formula, space group, case, theory, remark, calculated lowest direct bandgap [eV], measured
orthorhombic Hf3SnO8, No. 38, -, DFT (PBE), -, 3.223, -
monoclinic InAl3O6, No. 8, -, DFT (PBE), -, 1.480, -
triclinic Ga5Al3N8, No. 1, -, HSE06@PBE, -, 4.017, -
rutile tin dioxide, -, shear strain of +3.38% between the [100] and [001] directions, HSE06@PBE, -, 2.711, "unstrained SnO2 (P42/mnm): band gap = 3.6 eV (300 K, optical)"
tin disulfide, -, two-dimensional crystal, HSEsol, -, 2.686, -
trigonal MgAl2SnO6, No. 164, (0001) in-plane biaxial strain of -2%, PBE+D3(BJ), doubtful, 0.150, -
Li3AlGa2S6, -, sheet, DFT (PBE), -, 2.793, -
cubic magnesium metavanadate, No. 225, -, DFT (PBE), doubtful: the gap is so narrow that the bands may be crossed or inverted, 0.052, -
rhombohedral Li2SbNbO6, No. 148, [11-20] axis strained uniaxially by +1%, PW91, -, 3.301, -
orthorhombic AgCdVO4, No. 62, -, hybrid DFT (HSE06), -, 3.534, -
trigonal Na2CuClBr2, No. 156, -, hybrid DFT (HSE06), -, 3.397, -
GeSnSe4, -, "two-dimensional crystal, biaxially strained in plane by +0.8%", DFT (PBE), -, 0.454, -
orthorhombic hafnium titanate, No. 26, (100) in-plane biaxial strain of -1.5%, DFT (PBEsol), -, 3.088, -
platinum diselenide, -, two-dimensional crystal, MS2, -, 1.701, -
monoclinic Mg4SeTe3, No. 8, -, B3LYP, -, 3.278, -
trigonal ScGa3Al2N6, No. 156, -, DFT (PBEsol), -, 2.604, -